Calculated properties

- α-lead dioxide (#60): r2SCAN incompressibility 125 GPa [measured: bulk modulus = 141 GPa (II)]
- Se2 Te6 Ti5 (#12): r2SCAN+rVV10 mean atomic volume 24.9 Å³/atom
- monoclinic rubidium dihydrogen phosphate (#11): r2SCAN mean atomic volume 13.1 Å³/atom [measured: volume = 13.58 Å³/atom (diffraction)]
- CuPuGeTe3 (P21/m): r2SCAN+rVV10 mean atomic volume 27.3 Å³/atom